1. VAgRb<sub>2</sub>S<sub>4</sub> in Fddd: BEEF-vdW E<sub>f</sub> -1.01 eV atom⁻¹
2. Cu<sub>2</sub>Cs<sub>3</sub>I<sub>5</sub> in Pnma: SCAN E<sub>f</sub> -1.13 eV atom⁻¹
3. CuV2S4 in Fd-3m: r²SCAN E<sub>f</sub> -1.01 eV atom⁻¹
4. CrSi in P2<sub>1</sub>3: PBE E<sub>f</sub> -0.29 eV atom⁻¹; vs experiment: formation enthalpy = -15 kcal/mol (298 K)
5. Fe<sub>2</sub>GeO<sub>4</sub> in Fd-3m: PBE+U E<sub>f</sub> -1.76 eV atom⁻¹
6. Ga<sub>4</sub>Pb<sub>4</sub>GeS<sub>12</sub> in P-42<sub>1</sub>c: revPBE+D3 E<sub>f</sub> -0.67 eV atom⁻¹
7. GaSb: PET-MAD (a learned potential that was trained on r2SCAN), at its own relaxed structure and not DFT's E<sub>f</sub> -0.24 eV atom⁻¹; vs experiment: formation enthalpy = -41.8 kJ/mol (298 K)
8. tetragonal Al<sub>3</sub>Zr: r2SCANh E<sub>f</sub> -0.56 eV atom⁻¹; vs experiment: formation enthalpy = -206.4 kJ/mol, or -0.5348 eV/atom (D023 tetragonal (tI16), 298 K, solution calorimetry in liquid Al)
9. Ni2MnIn in Fm-3m: vdW-DF-cx E<sub>f</sub> -0.09 eV atom⁻¹; vs experiment: formation enthalpy = -98 kJ/mol (give or take 0.021, by direct reaction calorimetry)
10. Ni2ZrSn in Fm-3m: revPBE E<sub>f</sub> -0.48 eV atom⁻¹
11. euclase (BeAlSiO<sub>5</sub>H): optB86b-vdW E<sub>f</sub> -2.71 eV atom⁻¹; vs experiment: formation enthalpy = -2533 kJ/mol (euclase, 298 K)
12. monoclinic GaTlSe<sub>2</sub>: r²SCAN E<sub>f</sub> -0.69 eV atom⁻¹
13. LaNiC2 in Amm2: rVV10 E<sub>f</sub> -0.25 eV atom⁻¹
14. monoclinic ThC<sub>2</sub>: B3LYP E<sub>f</sub> -0.38 eV atom⁻¹; vs experiment: formation enthalpy = -117.2 kJ/mol (monoclinic, 298 K)
15. rutile TiO<sub>2</sub>: HSE06+D3 E<sub>f</sub> -3.19 eV atom⁻¹; vs experiment: formation enthalpy = -945 kJ/mol (rutile, 298 K)
16. Nb<sub>3</sub>KO<sub>8</sub> in Cmcm: PBE0 E<sub>f</sub> -2.74 eV atom⁻¹